First-principles data

compound & space group & system & expt. & theory & remark & result \\
\hline
InSe & - & sheet & - & PBE+D4 & - & valence band maximum below the vacuum level 6.00 eV \\
NaAsSe2 & R-3m & - & NaAsSe2 (Pc): volume = 25.47 Å³/atom (100 K, diffraction) & PBE+D3(BJ) & - & cell volume per atom 22.4 Å³/atom \\
PbSiGe2 & P-4m2 & using the SnSiGe2 cell parameters & - & rVV10 & doubtful & DOS within ~0.2 eV of EF 0.103 states/eV per atom \\
TlCuMnO2 & Pnma & - & - & PBE+U & - & ΔEf -0.87 eV atom⁻¹ \\
Zr2GeSiO8 & P3 & - & - & DFT (PBEsol) & - & cell length a 5.861 Å; cell length c 9.675 Å; mass density 2.372 g/cc; average nearest-neighbor distance ⟨dNN⟩ 1.728 Å; d_min(Ge–first shell) 1.741 Å; d_max from Ge to its first coordination shell 1.742 Å \\
Co4GeSi3 & R3 & - & - & DFT (PBEsol) & - & cell volume per atom 10.9 Å³/atom \\
NdIr3B2 & P6/mmm & uniaxial strain ε = -2.4% along [11-20] & - & DFT (PBEsol) & - & theoretical band gap 0.00 eV \\
BiS2 & P63/mmc & - & - & PET-OMat-S (machine-learned potential) & doubtful: it includes the strain energy of another functional's geometry & structural energy difference relative to the C2/m form 367.5 meV per atom \\
CsLiTaNbO6 & R3m & - & - & DFT (PBEsol) & - & harmonic mean of the directional hole effective masses 1.700 m_0; Hill-averaged shear modulus GH 29.49 GPa; VRH Young's modulus 81.33 GPa; VRH Poisson's ratio 0.379; polycrystalline longitudinal sound velocity 4.893 km s⁻¹ \\
WMoS4 & - & free-standing 2D crystal & - & DFT (r2SCAN) & - & theoretical band gap 1.79 eV \\
cesium hexafluorosilicate (Cs2SiF6) & Fm-3m & uniaxial strain ε = -1% along [111] & - & r²SCAN+D3(BJ) & - & theoretical band gap 8.22 eV \\
Pb3CdSe2Te2 & R3m & [11-20]–[1-100] shear strain: +2.25% & - & DFT (PBE) & doubtful & average electron effective mass 0.18 m_0 \\
mercury indium selenide (HgIn2Se4) & Aem2 & - & HgIn2Se4 (I-4): band gap = 1.45 eV & HSE06@PBE & - & theoretical lowest direct bandgap 1.075 eV \\
W2IrPt & Pmm2 & - & - & DFT (PBEsol) & doubtful: it includes the strain energy of another functional's geometry & ΔEf -0.29 eV atom⁻¹ \\
BaPbHfZrO6 & Pmmm & uniaxial strain ε = -1% along [010] & - & HSE06@PBE & - & theoretical lowest direct bandgap 4.812 eV \\
CSi2O6 & C222 & - & - & DFT (r2SCAN) & - & average electron effective mass 0.54 m_0 \\
MgGeSn4O6 & P4mm & - & - & HSE06@PBE & - & theoretical band gap 1.19 eV \\
CSiO4 & I41md & +2.4% uniaxial strain along [110] & - & DFT (r2SCAN) & - & theoretical lowest direct bandgap 5.765 eV \\
InGa2N3 & Cmc21 & -1% uniaxial strain along [100] & - & GFN1-xTB (tight binding) & - & strain energy Es 0.546 meV per atom; stress along the uniaxial loading direction (positive for tension) -1.240 GPa \\
Ca2TiSnO6 & P4/mmm & - & - & rigid-ion Morse (force field) & - & lowest optical phonon frequency at Γ (imaginary shown as negative) -188.3 cm-1 \\
MoP & P63/mmc & - & - & DFT (PBEsol) & - & ΔEf -0.71 eV atom⁻¹ \\
LaNbO4 & P2/c & - & LaNbO4 (C2/c): volume = 13.85 Å³/atom (diffraction) & MACE-MPA-0 (machine-learned potential) & - & cell volume per atom 14.1 Å³/atom \\
YAgOS & I-4m2 & - & - & SevenNet-0 (machine-learned potential) & - & lowest optical phonon frequency at Γ (imaginary shown as negative) -217.4 cm-1 \\
Be3ZnO4 & I-42m & (001) biaxial strain, ε = +1% & - & DFT (PBEsol) & - & strain energy Es 1.208 meV per atom; mean in-plane normal stress in the tension-positive convention 2.602 GPa \\
W2Ni & Fm-3m & - & - & DFT (r2SCAN) & - & cell length a 5.740 Å; mass density 14.97 g/cc; average nearest-neighbor distance ⟨dNN⟩ 2.486 Å \\
gadolinium orthogallate (GdGaO3) & C2/m & - & - & SevenNet-l3i5 (machine-learned potential) & - & lowest optical phonon frequency at Γ (imaginary shown as negative) -68.47 cm-1 \\
CsTlTiF6 & P3m1 & uniaxially strained by -3% along [11-20], zero transverse strain & - & DFT (PBEsol) & - & strain energy Es 3.086 meV per atom; stress along the uniaxial loading direction (positive for tension) -1.207 GPa \\
TiMo3Se3Te5 & P3m1 & (0001) biaxial strain, ε = -1.5% & - & optB88-vdW & - & DOS within ~0.4 eV of EF 0.338 states/eV per atom \\
BaCaVO4 & I4mm & (100) biaxial strain, ε = +3% & - & DFT (PBEsol) & doubtful: the k-mesh, or the interpolation on it, may be too coarse & DOS within ~0.2 eV of EF 0.406 states/eV per atom \\
MnFe2Pd4Pt5 & Pmm2 & uniaxially strained by +2% along [010], zero transverse strain & - & CHGNet 0.3.0 (machine-learned potential) & - & strain energy Es 3.056 meV per atom; stress along the uniaxial loading direction (positive for tension) 3.228 GPa \\
Zn2SnGeO6 & R3 & (10-10) biaxial strain, ε = -0.75% & - & DFT (PBEsol) & doubtful & harmonic mean of the directional hole effective masses 2.729 m_0 \\
NiCu9 & P-6m2 & - & - & MACE-MPA-0 (machine-learned potential) & - & cell volume per atom 11.9 Å³/atom \\